Calculations on face-centered cubic Pd with PBE yield a compression modulus of 168 GPa. In the lab, it shows a bulk modulus of 195 GPa.
Calculations on MgAl2O4 (R3m, no. 160) with rigid-ion Morse (force field) yield a compression modulus of 214 GPa. In the lab, MgAl2O4 (Fd-3m) shows a bulk modulus of 197 GPa (polycrystal, 294 K, impulse excitation).
With PET-OMat-S (machine-learned potential), we obtain for Nb5P6 (P63/mcm, no. 193) a compression modulus of 116 GPa.
With PET-OMat-S (machine-learned potential), we obtain for HfTaC2 (P4/mmm, no. 123) a compression modulus of 271 GPa.